Computed values

At the r2SCAN+D3(BJ)-ATM level, a (010) slab of PdRa2O3 in Immm (d_slab = 8.2 Å) shows a surface energy of 1.0 J/m². At the HSE level, the (001) surface of Zr2N in I41/amd (4.8 Å film) shows a calculated band gap of 0.0 eV. According to r²SCAN, the (11-20) surface of SrAg2Te2 in P-3m1 (6.9 Å film) has an electron affinity of 2.8 eV. At the r2SCAN+D3(BJ) level, In2BP3 in I-4m2 (remark: doubtful) shows a mean electron effective mass of 0.26 electron masses. At the r²SCAN level, a neutral Sc-site vacancy (6-fold site) in CuSc4YS8 in R3m (28-site supercell, all Δμ = 0 relative to the elemental phases) shows a formation energy of 8.4 eV. According to r²SCAN, Pd-site Zn in L12 Pd3Ti (1-in-24 replacement) has a density of states within about 0.4 eV of the Fermi level of 1.066 states/eV per atom. At the HSE level, a (0001) slab of Mo2TaTi2 in R-3m (d_slab = 9.2 Å) (remark: doubtful: it includes the strain energy of another functional's geometry) shows a surface energy of 2.6 J/m². According to N12-SX, a 2D slab of TeP2O6F2 in P-3 (layer number N = 1) has an electron affinity of 2.7 eV. At the HSE level, Co substituting for Fe in RbFe2Te3 in C2221 (1 in 8) (remark: doubtful: it includes the strain energy of another functional's geometry) shows a substitution energy of -0.5 eV. According to GGA-PBEsol, a (10-10) slab of AlY6Te2 in P-62m (d_slab = 14.2 Å) has a surface energy of 0.8 J/m². According to HISS, a (110) slab of CoRuMgSi in F-43m (d_slab = 12.3 Å) has a calculated band gap of 0.0 eV. At the r²SCAN level, As-site Se (site 3 of 3) in Sc6PAs5 in C2/m (1-in-20 replacement) shows a density of states within about 0.4 eV of the Fermi level of 0.127 states/eV per atom. At the PBEsol+U level, Fr2Zn2Te3 in C2/m (remark: doubtful) shows a hole mass (harmonic mean over directions) of 0.914 m_e. As measured, bulk Nb2SnO6 (C2/c) has a band gap of 2.4 eV. According to HSE, a (001) slab of foordite Nb2SnO6 (d_slab = 8.3 Å) has a calculated band gap of 3.5 eV. According to r2SCAN+D3(BJ), PtSSe in P-3m1 has a lattice constant a of 3.637 Å, a density of 8.557 g/cm³, a mean distance to the nearest neighbour of 2.440 Å and a mean spacing of the layers of 5.185 Å. According to r²SCAN, a neutral Ti-on-In antisite in InIr2Ti2 in P4/mbm (30-atom simulation cell) has a density of states within about 0.4 eV of the Fermi level of 0.585 states/eV per atom.